Calculations on BaSrTi2O6 (Pm) (+2.4% biaxial strain in the (001) plane) with PBE yield a maximum first-shell Ba–neighbour separation r_max of 2.974 Å and a perpendicular strain ε_⊥ along the (001) normal of -2.848 %.
Calculations on a 2D sheet of PtSnS2Se2 with HSE06 (remark: doubtful: the k-points may have missed a band edge, or a crossing of bands) yield an EA of 4.52 eV.
Calculations on NbTaK2O6 (P4/mmm) (+4.5% uniaxial strain along [100]) with PET-OMat-S (machine-learned potential) yield an average volume per atom of 13.6 Å^3/atom.
Calculations on Ba2TiPbO6 (P4/mmm) with AM05+U (remark: doubtful) yield a density of states N(E) averaged over approximately E_F ± 0.2 eV of 0.036 states/eV per atom.
With GFN1-xTB (tight binding), we obtain for Al3GaAs4 (P2/m) (+1% biaxial strain in the (100) plane) (remark: doubtful: it relaxed to a cell whose proportions differ from the given one's by over 8%) a strain energy E_s of 1.513 meV per atom and a mean in-plane normal stress in the tension-positive convention of 1.397 GPa.
Calculations on rutile GeO2 (at 5 GPa) with rigid-ion Morse (force field) yield a polycrystalline shear modulus in the Voigt-Reuss-Hill approximation of 173.0 GPa, a Hill-averaged Young's modulus of 436.7 GPa, a stiffness matrix element C11 of 468.0 GPa, a stiffness matrix element C12 of 213.8 GPa, a stiffness matrix element C13 of 199.7 GPa and a stiffness matrix element C33 of 606.9 GPa. In experiments on GeO2 (P42/mnm) at ambient pressure, the C13 is 187.4 GPa (single crystal, ultrasonics) and the C33 is 599.4 GPa (single crystal, ultrasonics). In experiments on GeO2 (rutile structure, P42/mnm) at ambient pressure, the C11 is 337.2 GPa (298 K) and the C12 is 188.2 GPa (298 K). In experiments on GeO2 (tetragonal, P42/mnm) at ambient pressure, the shear modulus is 150 GPa (isotropic average) and the Young's modulus is 378 GPa.
With TPSS, we obtain for Al2AsSb (R3m) a hole effective mass m_h* harmonically averaged over directions of 0.248 m_e.
With PW91, we obtain for CrFeB4 (P-6m2) a density of states N(E) averaged over approximately E_F ± 0.2 eV of 0.477 states/eV per atom.
With MACE-MPA-0+D3(BJ) (machine-learned potential), we obtain for Ti5ZrN4O6 (Cm) (+0.5% biaxial strain in the (001) plane) a strain energy E_s of 0.622 meV per atom and a mean in-plane normal stress in the tension-positive convention of 1.656 GPa.
With r²SCAN, we obtain for IrNi3Ge2Si2 (I4mm) (-2% uniaxial strain along [110]) a density of states N(E) averaged over approximately E_F ± 0.2 eV of 0.210 states/eV per atom.
With PBE, we obtain for AlBAs2 (P3m1) a calculated direct band gap of 0.213 eV.
Calculations on Ga2AlN3 (Cm) (+1.5% biaxial strain in the (001) plane) with GLLB-SC yield a calculated energy band gap of 3.67 eV. As measured, Ga2AlN3 (alloy, P63mc) has a band gap of 4.09 eV (film, photoluminescence peak).